DFT results

At the r2SCAN+rVV10 level, an ultrathin sheet of BN (boron nitride) in P6̄m2 (4L) (remark: doubtful) shows a CBM depth below vacuum of 1.2 eV. In experiments on BN (cubic, F-43m), the electron affinity is -0.3 eV.
According to HSE06@PBE, a neutral O vacancy (next to 6 Mg) in Mg2ZnO3 in P-3m1 (24-atom cell) has a calculated widest band gap in the vicinity of the Fermi level of 2.022 eV and a calculated highest occupied to lowest unoccupied eigenvalue gap of 1.714 eV.
At the GGA-PBEsol level, In₂Ga₂AlP₅ in R3m shows a hole eff. mass (directional harmonic avg.) of 0.237 m0, a shear modulus (VRH average) of 40.87 GPa, an E_VRH of 104.0 GPa, a second-order elastic constant C11 of 136.4 GPa and a second-order elastic constant C12 of 47.71 GPa.
According to SevenNet-0 (machine-learned potential), a (001)-oriented rutile hafnium oxide surface in P4₂/mnm (14.6 Å slab) has a surface energy σ of 1.8 J m-2.
According to PBE+D3(BJ), an ultrathin sheet of AlOCl (aluminum oxychloride) in Pmmn (3L) has an E_vac − E_VBM of 7.8 eV.
At the r²SCAN level, an Al substitutional on Si (next to 3 Hf, 2 Si and 4 Ti) in ordered Hf₀.₅Ti₀.₅Si in Pmn2₁ (site fraction 1/16) shows an electronic density of states near the Fermi level (within about 0.4 eV) of 0.334 states/eV per atom.
At the PET-OMat-S (machine-learned potential) level, FeAsS in P21/c shows a heat of formation of -0.4 eV atom⁻¹.
According to GGA-PBEsol, a neutral Zn vacancy (site 1 of 6) in Zn2SSe in Cm (36-atom cell) has a calculated widest band gap in the vicinity of the Fermi level of 1.593 eV and a calculated highest occupied to lowest unoccupied eigenvalue gap of 0.000 eV.
According to GGA-PBE, a (001)-oriented rock-salt strontium sulfide surface (12.1 Å slab) has an E_vac − E_VBM of 4.6 eV.
At the CHGNet 0.3.0 (machine-learned potential) level, TiV₂MoO₈ in P1̄ shows a θD^el of 524.2 K.
At the optB88-vdW level, a (100)-oriented ordered NbAs₀.₅P₀.₅ surface in Imm2 (5.0 Å slab) (remark: doubtful: it includes the strain energy of another functional's geometry) shows a surface energy σ of 2.5 J m-2.
At the LDA level, InI in Cmcm shows a calculated band-gap energy of 1.2 eV.
At the GGA-PBE level, a (101̄0)-oriented ScAl₂N₃ surface in P3̄m1 (9.1 Å slab) shows an E_vac − E_VBM of 4.1 eV.
At the GLLB-SC level, ordered Hf₀.₅Ti₀.₅O₂ in P321 shows a calculated band-gap energy of 6.1 eV. In the lab, Hf0.5Ti0.5O2 (orthorhombic, Pbcn) shows an optical gap of 3.42 eV (film, annealed, indirect allowed transition, XPS Hf:Ti 0.38:0.62, optical absorption).
At the MACE-MPA-0 (machine-learned potential) level, a Se substitutional on S in NbSnS₂ in P6₃/mmc (site fraction 1/16) shows an energy of substitution of 0.5 eV.
According to PET-OMat-S (machine-learned potential), InMn₂AlGe₂ in P4mm has a second-order elastic constant C44 of 50.83 GPa and a Poisson's ratio from the Hill-averaged bulk and shear moduli of 0.259.
According to GGA-PBEsol, CuCrS₂ (copper chromium disulfide) in R3m has a lattice constant a of 3.462 Å and a lattice constant c of 18.13 Å. Measurements on it find a = 3.481, c = 18.697 Å (300 K, diffraction).
According to HSE, a (112̄0)-oriented CdZnSeTe surface in R3m (8.6 Å slab) has a calculated smallest direct gap of 2.426 eV.
At the GGA-PBEsol level, a (010)-oriented Ge₂N₂O surface in Cmc2₁ (5.8 Å slab) (remark: doubtful: it includes the strain energy of another functional's geometry) shows a surface energy σ of 1.6 J m-2.
According to HSE06@PBE, Ga4AlN5 in I-4 has a calculated band-gap energy of 3.5 eV. Experimentally, Al0.2Ga0.8N (alloy, P63mc) has an optical gap of 3.88 eV (film, n-type, on sapphire, from transmission cut-off near 320 nm, nominal composition, optical transmission).
At the GGA-PBEsol level, Mg₃TeSe₂ in Cmc2₁ shows a hole eff. mass (directional harmonic avg.) of 0.529 m0, a shear modulus (VRH average) of 13.24 GPa, an E_VRH of 36.09 GPa, a highest phonon frequency at q = 0 for the cell used in the calculation of 287.5 1/cm, an energy relative to the composition-weighted average of MgTe and MgSe in their P63mc forms of 5.785 meV per atom and a Poisson's ratio from the Hill-averaged bulk and shear moduli of 0.363.
At the GGA-PBE level, a (100)-oriented Pb₂Si₃C₅ surface in C2 (15.0 Å slab) shows a surface energy σ of 1.3 J m-2.
According to r²SCAN, the (001) surface of FeB-type MnB in Pnma (6.1 Å film) has an electronic density of states near the Fermi level (within about 0.2 eV) of 0.585 states/eV per atom, a near-EF spin polarization of -12.45 % and a highest spin moment of any atom of 3.268 Bohr magnetons.
According to LDA, a neutral missing Hf atom (site 3 of 3) in Hf₃SSe₅ in P3m1 (63-atom host supercell) (remark: doubtful) has a total spin magnetic moment of the cell of 0.002 Bohr magnetons.